Computed values

WMoB₄ (space group P6̄m2), 2/2 SL by PBEsol → volume 9.1 Å³ per atom
NiCuPt₄Fe₂ (space group P4/mmm), 1/1 SL by PBE (remark: not the ground state) → volume 13.9 Å³ per atom
wurtzite gallium monoarsenide (space group P6₃mc) by PW91 → volume 23.9 Å³ per atom; vs expt.: GaAs (F-43m): volume 22.59 Å³/atom (diffraction)
Ru2IrCo (space group I4/mmm) by r2SCAN → density of states within about 0.4 eV of the Fermi level 1.207 states/eV per atom
SnTiBiLiO₆ (space group R3), 2/2 SL by HSE03 → calculated band gap 3.24 eV
ZrHfS₂SeTe (space group Cm), 1/1 SL by r2SCAN (remark: doubtful: it includes the strain energy of another functional's geometry) → formation energy -1.54 eV per atom
Mg₃Sb₂As₂P₂ (space group Cmm2), 1/1 SL by rVV10 → calculated band gap 0.00 eV
PbSb₂Te₄, sheet, bilayer, 0° twist, Te over deeper-lying Te by rev-vdW-DF2 → ionization energy 4.95 eV
Cu2MnSnSe2S2 (space group P-421m), 2 + 2 superlattice by PBEsol → magnetic moment 0.60 μB per atom
Bi₂SeTe₂, sheet, 2L, parallel, top-layer Te over bottom-layer Bi by PBE+D3(BJ) → ionization energy 5.11 eV
Hf₂SrBaO₆ (space group Fm3̄m) by LDA (remark: doubtful) → hole mass (harmonic mean over directions) 1.192 m_e
molybdenum(IV) telluride, sheet, bilayer, one layer rotated by 180°, Te directly above Te by HSE06@PBE → calculated smallest direct gap 1.519 eV
Mg₂PbHgSe₄ (space group P3m1), 3/3 SL by PBE (remark: doubtful: it includes the strain energy of another functional's geometry) → formation energy -0.75 eV per atom
MoNbSe₂S₂ (space group P3m1), 4/4 SL by GFN1-xTB (tight binding) → density of states within about 0.4 eV of the Fermi level 0.548 states/eV per atom
Cd₄TeSSe₂ (space group P2/m), 2/2 SL by PBE → volume 25.2 Å³ per atom
molybdenum(IV) sulfide, sheet, bilayer, one layer rotated by 180°, S directly above S by LDA → binding energy of the two layers 0.187 J/m²
CsCdBr3 (space group P63/mmc) by PBEsol (remark: doubtful) → hole mass (harmonic mean over directions) 0.921 m_e
CoMnSi (space group P6₃/mmc) by PET-OMat-S (machine-learned potential) → formation energy -0.43 eV per atom
stannic sulfide, sheet, 2L, parallel, top-layer S over bottom-layer Sn by revPBE+D3 → ionization energy 6.64 eV
ZrHfC₂ (space group P6̄m2) by PBE → formation energy -0.78 eV per atom
WSeTe, sheet, bilayer, one layer rotated by 180°, Se directly above Te by rev-vdW-DF2 (remark: doubtful) → ionization energy 4.23 eV
HfVRe (space group Imma) by PBE → calculated band gap 0.00 eV
WTiZrN₃ (space group P3m1) by PBEsol → density of states within about 0.4 eV of the Fermi level 0.449 states/eV per atom
Al₂SeS, sheet, bilayer, parallel stacking, Se above a hollow site by PW91 (remark: doubtful) → electron affinity 4.17 eV
ScLa₃ (space group Imm2) by r²SCAN+SOC → density of states within about 0.4 eV of the Fermi level 1.582 states/eV per atom
MoNbS₄ (space group P6̄m2) by optB88-vdW (remark: doubtful) → density of states within about 0.4 eV of the Fermi level 0.365 states/eV per atom
TiZrSi₂ (space group Pmc2₁), 4/4 SL by PBEsol → density 5.078 g/cm³, mean distance to the nearest neighbour 2.525 Å, lattice constant a 3.701 Å, lattice constant b 10.24 Å, lattice constant c 6.740 Å, mean distance from Ti to its 7 nearest neighbours 2.643 Å
Mg₃SSe₂ (space group I4̄m2) by r2SCAN (remark: doubtful) → hole mass (harmonic mean over directions) 0.673 m_e
GaAlIn₂P₄ (space group P4̄m2), 2/2 SL by PBE → calculated band gap 1.11 eV; vs expt.: Al0.25Ga0.25In0.5P (alloy, F-43m): band gap 2.25 eV (disordered alloy, at direct-indirect crossover composition)
Fe2Co4MnNi (space group P4/mmm), 1 + 1 superlattice by r2SCAN → calculated band gap 0.00 eV
AlNiCuTi (space group P4mm) by PET-OMat-S (machine-learned potential) → volume 13.3 Å³ per atom
Ta2W2GeSi7 (space group Imm2), 1 + 1 superlattice by r2SCAN → formation energy -0.28 eV per atom